Simulation summary

formula; symmetry; system; theory; remark; result; experiment
Al5P4As; Imm2; -; PET-OMat-S+D3(BJ) (machine-learned potential); -; "VRH shear modulus G 44.83 GPa; VRH Young's modulus 114.3 GPa; VRH Poisson's ratio 0.275; Vickers hardness (empirical model) 6.769 GPa; speed of sound (longitudinal, polycrystalline) 7.349 km/s; S-wave velocity of the polycrystalline material 4.094 km/s"; -
KAg2; Imma, No. 74; -; HISS; -; V/N 28 Å^3/atom; -
antiperovskite Cr3PtN; -; -; OFR2; "not the ground state; doubtful"; near-Fermi-level density of states (DOS, window half-width ≈ 0.2 eV) 1.453 states/eV per atom; -
HfSn2S5Se; Cm; -3% uniaxial strain along [001]; rVV10; -; V/N 24 Å^3/atom; -
Y3PdAl3Si2; P-62m, No. 189; -; optB88-vdW; -; V/N 20 Å^3/atom; -
AlIn3P3Sb; Pm; +2.4% uniaxial strain along [100]; PET-MAD-S 1.6 (machine-learned potential); -; V/N 26 Å^3/atom; -
Mn2CoAl; F-43m; +1% uniaxial strain along [001], other dimensions held; r²SCAN; without LO-TO splitting; ω_max(Γ) 333 cm⁻¹; -
In2Ga2STe3; P3m1, No. 156; -; r2SCAN+D3(BJ); without LO-TO splitting; ω_max(Γ) 287 cm⁻¹; -
Ba2ZnO3; Pnma; on the lattice of Sr2ZnO3; rigid-ion Morse (force field); without LO-TO splitting; ω_max(Γ) 656 cm⁻¹; -
MgSn2S3; Immm; -; PBEsol; without LO-TO splitting; ω_max(Γ) 246 cm⁻¹; -
Sr2LaRuO6; R-3, No. 148; -; PBEsol+DMFT; not the ground state; computed E_g 1.5 eV; -
LaPt3P; P4mm, No. 99; -; PBEsol; -; "resistivity–mean free path product in the basal plane 16.66 10⁻¹⁶ Ω m²; bulk resistivity × MFP, c direction 16.38 10⁻¹⁶ Ω m²; VRH Poisson's ratio 0.327; speed of sound (longitudinal, polycrystalline) 4.380 km/s; S-wave velocity of the polycrystalline material 2.221 km/s; θ_D from the mean sound velocity 283.3 K"; LaPt3P (tetragonal antiperovskite, P4/nmm): Debye temperature 218 K (ceramic, calorimetric, specific heat)